Calculated properties

PET-MAD-S 1.6+D3(BJ) (machine-learned potential) run on 8H-silicon carbide, +1.6% uniaxial strain along [1-100] finished: volume per atom = 10.4 Å3/atom; vs expt.: unstrained SiC (8-layer polytype, P63mc): volume 10.34 Å³/atom (diffraction)
LDA run on CuAlSSe (R3m) finished: volume per atom = 19.2 Å3/atom
PET-OMat-S (machine-learned potential) run on rhombohedral NiF3 (R-3c) finished: volume per atom = 11.7 Å3/atom
LDA run on ScInN2 (R-3m) finished: volume per atom = 11.5 Å3/atom
PBEsol run on TiTa2AlC2 (P3m1) finished: volume per atom = 12.8 Å3/atom
PBE run on Cr5S8 (P-3m1), at 2 GPa finished: volume per atom = 16.7 Å3/atom
PBE run on 1T-rhodium ditelluride (P-3m1), +2.4% biaxial strain in the (0001) plane finished: volume per atom = 26.8 Å3/atom; vs expt.: unstrained RhTe2 (Pa-3): volume 22.27 Å³/atom (diffraction)
Tersoff (force field) run on GeSi7 (P-43m), -1.2% biaxial strain in the (001) plane finished: volume per atom = 20.1 Å3/atom
PBE run on LiNbSO (Pmm2), -2.4% uniaxial strain along [100] finished: volume per atom = 15.2 Å3/atom
PBE run on In4Al4P4Sb3As (R3m), +0.5% biaxial strain in the (0001) plane finished: volume per atom = 27.5 Å3/atom
PBE+rVV10L run on Ba2TiTaO6 (P4/mmm), -2% biaxial strain in the (001) plane finished: volume per atom = 13.2 Å3/atom
SevenNet-l3i5 (machine-learned potential) run on Ba2TaSnO6 (P4/mmm) finished: volume per atom = 15.4 Å3/atom
PBEsol run on Ag4VO4 (I-4) finished: volume per atom = 14.3 Å3/atom
GFN1-xTB (tight binding) run on SnGe3 (P-4m2), -1% biaxial strain in the (110) plane finished: volume per atom = 25.8 Å3/atom
EAM (force field) run on palladium (I4/mmm) finished: volume per atom = 15.1 Å3/atom; vs expt.: Pd (Fm-3m): volume 14.71 Å³/atom (diffraction)
PBE run on Al2PSb (R3m), -2% uniaxial strain along [0001] finished: volume per atom = 25.0 Å3/atom